C34H30N4S2 (P-1) | r²SCAN+rVV10 | cell volume per atom 9.5 Å³ per atom [lab value: volume 10.35 Å³/atom (293 K, diffraction)]
Ba6N3HCl2 (P-3m1) | r²SCAN+rVV10 | cell volume per atom 26.0 Å³ per atom
K3CaMg2F9 (P-3m1) | r²SCAN | cell volume per atom 14.0 Å³ per atom
Gd4CCl6 (Pbam) | r²SCAN+rVV10 | cell volume per atom 27.7 Å³ per atom
Ni7Cu (Fm-3m) | r²SCAN | cell volume per atom 10.6 Å³ per atom
HfNiB3 (Cmcm) | r²SCAN | cell volume per atom 9.3 Å³ per atom
Rb2FePu3O12 (C2/m) | r²SCAN+U | cell volume per atom 17.2 Å³ per atom
Sr2CoNpO6 (P21/c) | r²SCAN+U | cell volume per atom 13.6 Å³ per atom